DFT results

FeB2N3 [R32, #155], FM by r²SCAN → calculated electronic band gap 0.41 eV
MgZnO2 [Pmn21, #31] by GW (G0W0@PBE) → calculated electronic band gap 3.49 eV; vs measured: Mg0.5Zn0.5O (alloy): band gap = 4.5 eV (film)
CaTiO2S [P3m1, #156] by r²SCAN → calculated electronic band gap 1.61 eV
Cr3GaB4 [Pmmm, #47], (001) biaxial strain, ε_∥ = +3.6%, ε_⊥ = 0 by PBE+rVV10L → calculated electronic band gap 0.00 eV
TiMo2ReS8 [Pmm2, #25] by PBE+D3(BJ) → calculated electronic band gap 0.00 eV
α-Nb2C [Pnma, #62], under biaxial strain of +1.5% in the (001) plane by GGA-PBEsol → calculated electronic band gap 0.00 eV; vs measured: unstrained NbC0.5 (alloy, orthorhombic): band gap = 0 eV (a metal, no gap)
PbSi5C5Sn [Cm, #8] by GGA-PBEsol → calculated electronic band gap 0.00 eV
Ba2ZrTiO6 [Pmm2, #25], under biaxial strain of +1% in the (010) plane by RPBE → calculated electronic band gap 2.39 eV; vs measured: unstrained Ba2ZrTiO6 (alloy, Pm-3m): band gap = 3.3 eV (diffuse reflectance)
InGa2P3 [Imm2, #44] by GLLB-SC → calculated electronic band gap 2.29 eV
Zr2CN [P4/mmm, #123], +1.5% uniaxial strain parallel to [100] by GGA-PBEsol → calculated electronic band gap 0.00 eV
LiNiAl2 [Fm-3m, #225] by GGA-PBEsol → calculated electronic band gap 0.00 eV
HfZr3O8 [I-42m, #121] by GGA-PBEsol → calculated electronic band gap 4.09 eV
Li2Pb2Mg2O5 [P-3m1, #164] by PBE+D3 → calculated electronic band gap 0.29 eV
Ga6InAlN8 [P-42m, #111], under biaxial strain of +1% in the (001) plane by GGA-PBEsol → calculated electronic band gap 1.51 eV
HfZrS4 [P-3m1, #164] by PBE0@PBE → calculated electronic band gap 2.33 eV
alpha-Si3N4, (0001) biaxial strain, ε_∥ = -3%, ε_⊥ = 0 by HSE → calculated electronic band gap 6.49 eV; vs measured: unstrained Si3N4 (P31c): optical gap = 5.6 eV (powder, diffuse reflectance edge)
InAl5N6 [P3m1, #156] by HSE06@PBE → calculated electronic band gap 2.63 eV
Y2HfTiO7 [Cm, #8] by GGA-PBE → calculated electronic band gap 4.23 eV
Sc3GaAlN5 [R3m, #160], using the Sc3InAlN5 cell parameters by r2SCAN+rVV10 → calculated electronic band gap 1.17 eV
HfGeTi2O8 [Pmm2, #25], under biaxial strain of -2% in the (001) plane by SCAN → calculated electronic band gap 3.21 eV
SrSnO3 [Imma, #74] by HSE06@PBE → calculated electronic band gap 2.97 eV; vs measured: SrSnO3 (Pnma): band gap = 3.88 eV (powder, optical absorption edge)
Hg5S3Te2 [R3m, #160] by r²SCAN → calculated electronic band gap 0.00 eV
rock salt RbCl, under biaxial strain of -1.5% in the (001) plane by GW (G0W0@PBE) → calculated electronic band gap 7.81 eV; vs measured: unstrained RbCl (rocksalt, Fm-3m): band gap = 8.2 eV (80 K, direct, Γ15(3/2)-Γ1 interband threshold, optical absorption)
Ba2PbTiO6 [Fm-3m] by PBE0 → calculated electronic band gap 3.33 eV
AlB2-type HoB2, under biaxial strain of -2% in the (0001) plane by PBE+U → calculated electronic band gap 0.00 eV
Mo4SSe7 [P3m1] by GGA-PBE → calculated electronic band gap 0.58 eV
NaO [P63/mmc, #194] by r2SCAN+rVV10 → calculated electronic band gap 0.00 eV
Pt2Ni2GeSi3 [Pm, #6], under biaxial strain of +1% in the (100) plane by GGA-PBE → calculated electronic band gap 0.00 eV
TaNbVN3 [P-6, #174], (11-20) biaxial strain, ε_∥ = +3%, ε_⊥ = 0 by GGA-PBE → calculated electronic band gap 0.00 eV
HfSnS4 [P-3m1, #164], +1.6% uniaxial strain parallel to [11-20] by r²SCAN → calculated electronic band gap 1.33 eV
AlVC2 [R3m, #160] by HSEsol → calculated electronic band gap 1.35 eV
Hg5SSe2Te2 [R3m, #160] by optB88-vdW → calculated electronic band gap 0.00 eV